AlBN₂ (P3m1, No. 156) by DFT (LDA) → calculated smallest direct gap 4.517 eV
Cd₂AsBr (R-3m, No. 166) by DFT (LDA) → energy of formation -0.38 eV/atom
fcc Ni by DFT (LDA) → volume 10.0 Å³/atom; vs experimental value: volume 10.94 Å³/atom (293 K, diffraction)
Sn₃GeO₈ (C2/m, No. 12), -3% biaxial strain in the (001) plane by HSE06@PBE → calculated band gap 3.16 eV